First-principles data

compound  space group  system  functional  remark  result  measured
Sr2CuO2Br  R-3m, no. 166  point defect I(Br), 1 out of 4  HSE06  doubtful: it includes the strain energy of another functional's geometry  substitution energy E_sub 0.83 eV  -
ordered Pb2CdS1.5Se1.5 (010)  C2/m, no. 12  18.5 Å thick film  MS1  -  E_vac − E_VBM 4.40 eV  -
TiNbMo  P3m1  (11-20) surface, 8.9 Å film  r2SCAN  -  near-Fermi-level density of states (DOS, window half-width ≈ 0.2 eV) 1.137 states/eV per atom  -
CsLi2H3O3  P21/m, no. 11  point defect S(O) (site 2 of 3), 1 out of 12  HSE06  doubtful: the cell isn't fully relaxed  theoretical max. energy gap near EF 4.178 eV; theoretical HOMO-LUMO energy gap ΔEHL 4.178 eV  -
beta-tellurium(VI) oxide  -  point defect Li(Te), 1 out of 8  HSE12s  doubtful  theoretical max. energy gap near EF 1.824 eV  undoped TeO3 (R-3c): optical gap = 3.1 eV (at an unstated temperature, by diffuse reflectance)
Cd2HgTe3  C2, no. 5  neutral point defect V(Te) (4-fold site), pure-element reservoirs, 24-atom supercell  r2SCAN  -  defect formation enthalpy ΔHf 1.75 eV  -
ordered Sn0.1875Si0.8125  R3m, no. 160  neutral point defect V(Sn) (site 2 of 3), Si-rich environment, 48 atoms per supercell  HSE06  doubtful: it includes the strain energy of another functional's geometry  defect formation enthalpy ΔHf 3.78 eV  -
Ni3Cu  C2/m, no. 12  neutral point defect Cu(Ni) (next to 3 Cu and 9 Ni), Cu-rich environment, 36 atoms per supercell  PET-OMat-S (machine-learned potential)  -  defect formation enthalpy ΔHf 0.09 eV  -
Ga2Se2Te  I41md  Bi substituting for Te, 1 in 6  r2SCAN  -  net spin magnetic moment per cell 1 μB; highest spin moment of any atom 0.363 μB  -
ordered Ba0.5Sr0.5RuIrO6  C2, no. 5  -  HSE06  doubtful  theoretical energy gap 1.56 eV  -
SrCd2Ge2  I4/mmm, no. 139  neutral point defect C(i), pure-element reservoirs, 25-atom supercell  HSE06  doubtful: it includes the strain energy of another functional's geometry  defect formation enthalpy ΔHf 3.14 eV  -
Pt3Au (110)  Pmmm, no. 47  6.9 Å thick film  TASK  -  work function 5.40 eV  -
ordered Mg0.25Cd0.5Zn0.25Se (11-20)  P3m1, no. 156  8.4 Å thick film  HSE06  -  conduction band minimum below the vacuum level 3.72 eV  -
L12 AuCu3  Pm-3m  Na substituting for Cu, 1 in 24  PBEsol  -  near-Fermi-level density of states (DOS, window half-width ≈ 0.4 eV) 0.290 states/eV per atom  -
wurtzite ZnO  P63mc  Mo substituting for Zn, 1 in 18  N12  doubtful  net spin magnetic moment per cell 2 μB  -
orpiment (As2S3)  P21/c  Br substituting for S (site 1 of 3), 2.78% Br  rVV10  -  theoretical max. energy gap near EF 1.102 eV; theoretical HOMO-LUMO energy gap ΔEHL 0.000 eV  undoped As2S3 (monoclinic, P21/c): band gap = 2.5 eV
ordered Sn0.4Si0.1Ge0.5  Cm, no. 8  point defect Sb(Sn) (site 2 of 4), 1 out of 12  r2SCAN  -  near-Fermi-level density of states (DOS, window half-width ≈ 0.4 eV) 0.165 states/eV per atom  -
TaMo3Ge4Si4  Pm, no. 6  -  r2SCAN  -  lattice parameter along the a axis 6.249 angstrom; b-axis lattice constant 3.389 angstrom; lattice constant c 8.588 angstrom  -
LaCoPO (lanthanum cobalt phosphide oxide)  P4/nmm, no. 129  -  PBEsol  -  lattice parameter along the a axis 3.896 angstrom; lattice constant c 8.336 angstrom; theoretical density 6.424 g/cc; average nearest-neighbor distance 2.272 angstrom; shortest nearest-neighbor distance 2.216 angstrom  a = 3.966, c = 8.365 Å (295 K, powder XRD)
Cu2HgGeS3Te  Cm  (010) surface, 11.9 Å film  r2SCAN+SOC  -  conduction band minimum below the vacuum level 4.67 eV  -
RbPt2Se3  R-3m, no. 166  -  HSE06  -  effective mass of electrons 0.38 mₑ  -
ordered Cd0.8Hg0.2Se0.4Te0.6 (010)  R3m, no. 160  6.7 Å thick film  HSE06  -  theoretical energy gap 2.03 eV  -
ScCo4Zn  F-43m, no. 216  point defect Al(Zn), 1 out of 4  r2SCAN  -  lattice parameter along the a axis 6.766 angstrom; average bond length at the dopant site (16 nearest neighbors) 2.833 angstrom; volume change per atom 0.101 %  -
Cd2HgSe2Te  Imm2, no. 44  -  HSE06  -  formation enthalpy -0.57 eV per atom  -